Simulation summary

Within DFT (r2SCAN), Ni4Au3Al (Fmmm) is found to have a volume of 13.4 Å³/atom. monoclinic GeBiSbTe4 (Pm) was studied in rev-vdW-DF2, where its volume equals 31.9 Å³/atom. Within DFT-PBEsol, tetragonal Zr2MoAu (P4/mmm) is found to have a volume of 18.6 Å³/atom. monoclinic ordered Mg0.5Hg0.5S0.25Te0.75 (Cm) was studied in PET-OMat-S (machine-learned potential), where its volume equals 33.0 Å³/atom. Within hybrid DFT (HSE06), Nb3AgHg (Fmm2) is found to have a volume of 18.3 Å³/atom. Within PET-OMat-S (machine-learned potential), Li3Tl2Br5 (C2/m) is found to have a volume of 28.9 Å³/atom. Within DFT-PBEsol, tolovkite (IrSbS) is found to have a volume of 18.2 Å³/atom. In experiments on IrSbS (Pca21), the volume is 18.23 Å³/atom (diffraction). Within PET-MAD-S 1.6+D3(BJ) (machine-learned potential), trigonal SnPt3S8 (P-3m1) is found to have a volume of 19.7 Å³/atom.